First-principles data

HSE run on Au2 Ba1 O4 Th1 in C2/m, monoclinic finished: calculated least direct gap = 3.89 eV, density = 8.32 g/cm³
GGA-PBE run on Cs2 H6 Na1 Y1 in Fm3̄m, cubic finished: calculated least direct gap = 2.84 eV
r²SCAN run on As2 Ca1 U1 in R3̄m, rhombohedral finished: calculated least direct gap = 0.23 eV
HSE run on PbCl2 in P-62m finished: calculated least direct gap = 3.78 eV; vs experiment: PbCl2 (Pnma): band gap = 4.86 eV (probably a direct gap, at an unstated temperature, from optical spectra, on microcrystals embedded in NaCl)
r²SCAN run on Hg3 Se4 Tl2 in C2/c, monoclinic finished: calculated least direct gap = 1.57 eV, calculated band gap with spin-orbit coupling = 1.48 eV; vs experiment: optical gap = 1.57 eV (at an unstated temperature)
r2SCAN+rVV10 run on Cd1 Na2 Se2 in P3m1, trigonal finished: calculated least direct gap = 1.06 eV
HSE run on BaSn2Cl6 in C2/m finished: calculated least direct gap = 3.88 eV, calculated band gap with spin-orbit coupling = 3.82 eV
HSE run on Ce1 N2 Sr1 in Pmmm, orthorhombic finished: calculated least direct gap = 0.98 eV
HSE run on Ge1 I3 Tl1 in R3m, rhombohedral finished: calculated least direct gap = 1.44 eV
HSE run on AuAlSiTe4 in C2 finished: calculated least direct gap = 1.00 eV
HSE run on TlLaO2 in R-3m finished: calculated least direct gap = 2.84 eV
r2SCAN+rVV10 run on Bi1 Sc1 Se3 in P2₁/m, monoclinic, spin-restricted finished: calculated least direct gap = 1.50 eV
HSE run on Rb2 Sc1 Se4 Sm1 in R3̄m, rhombohedral (remark: 4f levels left out) finished: calculated least direct gap = 3.09 eV
HSE06+D3 run on α-platinum dioxide in P3̄m1, trigonal finished: calculated least direct gap = 3.75 eV, density = 11.12 g/cm³, energy above competing phases = 84 meV/atom; vs experiment: density = 10.2 g/cm³
HSE run on La1 Mg2 O5 Tl1 in Cmcm, orthorhombic finished: calculated least direct gap = 3.43 eV
HSE run on KAs4O6Cl in P6/mmm finished: calculated least direct gap = 4.84 eV